According to DFT (r2SCAN), TlCl (Fm-3m) has a ρ of 5.994 g/cm^3, a mean nearest-neighbour distance of 3.215 angstrom, an a of 6.429 angstrom and a mean distance between the thallium site and the 6 closest atoms of 3.215 angstrom. In experiments on it, the density is 6.37 g/cm³ (NaCl structure). In experiments on TlCl (Fm-3m), a = 6.3 Å (film).